Computed values

Crystal & Space group & System & observed & Theory & Remark & Result \\
\hline
NbRh2Zn & I4/mmm & - & - & PET-MAD-S 1.6 (machine-learned potential) & doubtful: it relaxed to a cell whose proportions differ from the given one's by over 8% & shear modulus (Hill average) 100.3 GPa; Young's modulus (Hill average) 260.8 GPa; elastic constant C11 312.2 GPa; elastic constant C12 127.6 GPa; elastic constant C13 184.7 GPa; elastic constant C33 359.4 GPa \\
rock-salt KH & - & - & bulk modulus = 15.6 GPa (powder, high-pressure X-ray diffraction) & GGA-PBEsol & - & bulk modulus 15 GPa \\
Nb$_{4}$Mo$_{2}$Si$_{3}$Ge & Amm2 & - & - & vdW-DF2 & - & volume 16.6 Å³ per atom \\
La2RuAgC & P4/mmm & Cd substituting for Ag, 1 in 6 & - & GGA-PBEsol & - & density of states within about 0.4 eV of the Fermi level 0.538 states/eV per atom \\
CsBr$_{3}$(010) surface & Pnma & 13.1 Å film & - & r2SCAN+SOC & doubtful: it includes the strain energy of another functional's geometry & surface energy 0.09 J/m² \\
SrPtPdO$_{6}$(11-20) surface & P312 & 7.8 Å film & - & mBEEF & doubtful: it includes the strain energy of another functional's geometry & surface energy 1.28 J/m² \\
Zr4IrGa & I422 & - & - & PET-OMAD-S (machine-learned potential) & - & volume 19.4 Å³ per atom \\
Y$_{2}$Ag$_{2}$ZrTiS$_{8}$ & C2/m & - & - & r²SCAN & - & volume 22.8 Å³ per atom \\